DFT results

Formula & Space group & System & Method & Remark & Result & measured \\
\hline
trigonal ReSnS2Se2 & #156 & under 1.5 GPa pressure & PBE+D3(BJ) & - & D(E) averaged from about 0.2 eV below to about 0.2 eV above E_F 0.469 states/eV per atom & - \\
rhombohedral ordered Sn0.2Si0.8 & #160 & (0001) in-plane biaxial strain of +2.4% & GFN1-xTB (tight binding) & - & cell volume per atom 24.5 Å³/atom & - \\
W2SSe3 & Pmn21 & -0.75% biaxial strain in the (001) plane & PBE+D3(BJ) & without LO-TO splitting & maximum zone-center phonon frequency (no LO-TO splitting) 395 1/cm & - \\
rhombohedral ordered NaTa0.5Nb0.5O3 & #146 & - & RPBE & - & CBM effective mass 0.73 m0 & - \\
monoclinic Pb2ZnS2Se & #8 & - & PET-MAD-S 1.6 (machine-learned potential) & - & lowest optical phonon frequency at Γ (imaginary shown as negative) 38.27 1/cm & - \\
tetragonal lithium nickel oxide & #123 & (110) in-plane biaxial strain of +1.5% & PBE & - & unit-cell edge length a 2.901 Å; lattice constant c 3.894 Å; mass density 4.950 g cm⁻³; mean nearest-neighbor separation 1.947 Å; smallest first-neighbour distance of lithium 1.947 Å; d_max from Li to its first coordination shell 2.079 Å & unstrained LiNiO2 (R-3m): density 4.78 g/cm³ \\
tetragonal ordered TlCl0.5Br0.5 & #99 & - & LDA & - & hole effective mass (harmonic mean over directions) 0.270 m0; arithmetic mean of the Voigt and Reuss shear moduli 16.10 GPa; modulus of elasticity (Hill average) 42.76 GPa; C11 60.19 GPa; C12 32.07 GPa & - \\
AlH3 & R-3c & +1% uniaxial strain along [0001] & r2SCAN & - & computed band-gap energy 2.98 eV & unstrained AlH3 (R-3c): optical gap 3.72 eV (powder, UV-vis diffuse reflectance absorption edge) \\
hexagonal RuIr & #187 & (10-10) in-plane biaxial strain of +0.5% & SCAN & - & computed band-gap energy 0.00 eV & - \\
orthorhombic YReIr2Si2 & #65 & - & PET-OMat-S (machine-learned potential) & - & arithmetic mean of the Voigt and Reuss shear moduli 94.15 GPa; modulus of elasticity (Hill average) 244.5 GPa; ν (Hill average) 0.298; longitudinal sound speed in the polycrystalline material 5.242 km/s; transverse elastic wave velocity in the polycrystal 2.809 km/s; θ_D^el 366.1 K & - \\
orthorhombic ZrTi2Si2Ge & #65 & under 5 GPa pressure & PBE & - & unit-cell edge length a 3.727 Å; b-axis lattice constant 4.445 Å; lattice constant c 11.35 Å; mass density 5.577 g cm⁻³; mean nearest-neighbor separation 2.611 Å; smallest first-neighbour distance of zirconium 2.745 Å & - \\
tetragonal calcium copper oxychloride & #139 & shear strain of +2.4% between the [110] and [001] directions & PBE+D3(BJ) & - & D(E) averaged from about 0.2 eV below to about 0.2 eV above E_F 0.126 states/eV per atom; strain energy 0.774 meV atom⁻¹; stress in shear 0.648 GPa & - \\